crystal; symmetry; case; theory; remark; result; experimental value
intermetallic Nb4Al; #69; uniaxial [001] strain of +1.5%; LDA (VWN); -; density of states within about 0.2 eV of the Fermi level 1.006 states/eV per atom; -
Al2CoIr2FeTi2; #115; -; MACE-MPA-0 (machine-learned potential); -; "shear modulus (Hill average) 88.56 GPa; Young's modulus (Hill average) 232.9 GPa; elastic constant C11 349.1 GPa; elastic constant C12 108.6 GPa; elastic constant C13 173.8 GPa; elastic constant C33 280.1 GPa"; -
Au2SbSe; R-3m; -; HSE12s; -; "density of states within about 0.2 eV of the Fermi level 0.354 states/eV per atom; mean Fermi velocity 8.742 10⁵ m/s"; -
PtLaSbO6; #149; (10-10) plane strained biaxially by -2.4%; DFT (PBEsol); -; "energy relative to the unstrained cell 9.476 meV/atom; mean in-plane stress, positive in tension -4.552 GPa"; -
yttrium tin telluride Y2SnTe4; #8; under 1 GPa; TASK; -; calculated band gap 1.2 eV; -
intermetallic FeCo3; #123; -; MGGAC; -; magnetic moment 2.1 μB/atom; -
C28H24N2O4Te4; #2; -; r2SCAN+rVV10; -; hole mass (harmonic mean over directions) 2.016 m_e; -
LaScOS2; P4/nmm; -; revPBE0; -; "onset of strong absorption (10 per μm) 3.988 eV; reflectance at 589 nm 17.73 %; refractive index at 589 nm 2.454; extinction coefficient at 589 nm 0.014; refractive index at 193 nm 2.394; extinction coefficient at 193 nm 1.162"; -
HgZnCd4Se5Te; #8; uniaxial [001] strain of +3%; DFT (PBEsol); -; calculated band gap 0.0 eV; -
barium scandium oxide Ba3Sc4O9; #148; biaxially strained by -3% in the (0001) plane, cell otherwise fixed; DFT (r2SCAN); -; "energy relative to the unstrained cell 30.00 meV/atom; mean in-plane stress, positive in tension -11.16 GPa"; -
dibarium stannate (Ba2SnO4); #70; -; r2SCAN+D3(BJ); -; volume 20 Å³/atom; Ba2SnO4 (I4/mmm): volume = 16.17 Å³/atom (diffraction)
molybdenum tin boride Mo2SnB; #160; same cell size and shape as Mo2SnC; DFT (r2SCAN); -; calculated band gap 0.0 eV; -
Ag8Sn2Sb; C2/m; -; vdW-DF-C09; doubtful: it includes the strain energy of another functional's geometry; formation energy 0.1 eV/atom; -
Mg2Hg3ZnS6; P3m1; at 1 GPa; mBJ; -; electron effective mass 0.24 m_e; -
Na2TeCl4Br2; #139; -; vdW-DF-cx; -; volume 29 Å³/atom; -
SrPtGe3; I4mm; -3% biaxial strain in the (001) plane; DFT (PBEsol); -; "density of states within about 0.2 eV of the Fermi level 0.284 states/eV per atom; energy relative to the unstrained cell 13.96 meV/atom; mean in-plane stress, positive in tension -3.949 GPa"; -
cesium sodium bromide Cs2Na3Br5; #12; -; SCAN; doubtful; hole mass (harmonic mean over directions) 1.572 m_e; -
SrCaIrGaO6; Cm; +2% uniaxial strain along [001], other dimensions held; hybrid DFT (HSE06); -; largest spin moment on one atom 1.240 μB; -
Ag7Zn3; C2/m; -3% biaxial strain in the (001) plane; r2SCAN+D4; -; volume 16 Å³/atom; -
Sb4AlP5; #119; -; DFT (r2SCAN); -; formation energy 0.2 eV/atom; -
intermetallic CuIr7; #225; (001) plane strained biaxially by -2%; hybrid DFT (HSE06); -; calculated band gap 0.0 eV; -
EuZnIn; Imm2; +0.8% biaxial strain in the (001) plane; DFT (PBEsol); doubtful; density of states within about 0.2 eV of the Fermi level 1.731 states/eV per atom; -
indium gallium arsenide InGaAs2; #166; biaxially strained by +1.5% in the (11-20) plane, cell otherwise fixed; CHGNet 0.3.0 (machine-learned potential); -; "energy relative to the unstrained cell -6.142 meV/atom; mean in-plane stress, positive in tension 0.706 GPa"; -
niobium ruthenium silicide NbRu5Si4; #123; -; PET-OMat-S (machine-learned potential); -; volume 13 Å³/atom; -